Simulation summary

LaBi3V4O16 (space group C222) by r2SCAN → pressure coefficient of the band gap dE_g/dP -30.6 meV/GPa, calculated band gap volume deformation potential 3.61 eV, bulk modulus 118 GPa
MnK<sub>2</sub>PO<sub>3</sub>F<sub>4</sub> (space group P2<sub>1</sub>/c) by r²SCAN+U → pressure coefficient of the band gap dE_g/dP -39.7 meV/GPa, calculated band gap volume deformation potential 1.27 eV, calculated dE_g^dir/d ln V 1.28 eV, relative change in magnetic moment per unit volumetric strain, (dM/M)/(dV/V) 0.07, bulk modulus 32.1 GPa
Na<sub>3</sub>CoC<sub>2</sub>O<sub>6</sub>Cl (space group Fd-3) by r²SCAN+U → pressure coefficient of the band gap dE_g/dP 12.1 meV/GPa, calculated band gap volume deformation potential -0.66 eV, calculated dE_g^dir/d ln V -0.77 eV, relative change in magnetic moment per unit volumetric strain, (dM/M)/(dV/V) -0.01, bulk modulus 55.1 GPa
Li3Y(BO3)2 (space group P21/c) by r2SCAN → pressure coefficient of the band gap dE_g/dP 63.9 meV/GPa, calculated band gap volume deformation potential -5.57 eV, calculated dE_g^dir/d ln V -5.67 eV, bulk modulus 87.2 GPa
barium yttrium silver selenide Ba<sub>2</sub>YAg<sub>5</sub>Se<sub>6</sub> (space group C2/m) by r²SCAN+rVV10 → pressure coefficient of the band gap dE_g/dP -33.3 meV/GPa, calculated band gap volume deformation potential 1.73 eV, calculated dE_g^dir/d ln V -1.30 eV, bulk modulus 52.0 GPa
LaAsS<sub>3</sub> (space group Pna2<sub>1</sub>) by r2SCAN → pressure coefficient of the band gap dE_g/dP -67.3 meV/GPa, calculated band gap volume deformation potential 3.08 eV, calculated dE_g^dir/d ln V 1.63 eV, bulk modulus 45.8 GPa
cesium rhenium fluoride CsReF<sub>6</sub> (space group R-3) by r2SCAN → pressure coefficient of the band gap dE_g/dP -41.8 meV/GPa, calculated band gap volume deformation potential 0.58 eV, calculated dE_g^dir/d ln V 0.47 eV, relative change in magnetic moment per unit volumetric strain, (dM/M)/(dV/V) 0.00, bulk modulus 13.8 GPa
sodium cadmium phosphide NaCdP (space group Pnma) by r2SCAN → pressure coefficient of the band gap dE_g/dP 72.9 meV/GPa, calculated band gap volume deformation potential -3.62 eV, calculated dE_g^dir/d ln V -3.62 eV, bulk modulus 49.6 GPa
In<sub>2</sub>TeSe<sub>4</sub> (space group I4/m) by r²SCAN+rVV10 → pressure coefficient of the band gap dE_g/dP -2.2 meV/GPa, calculated band gap volume deformation potential 0.05 eV, bulk modulus 24.3 GPa
palladium oxide PdO<sub>2</sub> (space group R-3m) by r²SCAN+rVV10 → pressure coefficient of the band gap dE_g/dP -69.1 meV/GPa, calculated band gap volume deformation potential 2.14 eV, calculated dE_g^dir/d ln V 2.12 eV, bulk modulus 31.0 GPa
LaVO4 (space group I41/a) by r2SCAN → pressure coefficient of the band gap dE_g/dP 4.9 meV/GPa, calculated band gap volume deformation potential -0.66 eV, calculated dE_g^dir/d ln V -1.13 eV, bulk modulus 135 GPa; vs observed: LaVO4 (P21/c): bulk modulus 106 GPa (equation of state)
C<sub>32</sub>H<sub>32</sub>N<sub>2</sub>O<sub>2</sub> (space group P-1) by r²SCAN+rVV10 → pressure coefficient of the band gap dE_g/dP -137 meV/GPa, calculated band gap volume deformation potential 1.49 eV, calculated dE_g^dir/d ln V 1.46 eV, bulk modulus 10.8 GPa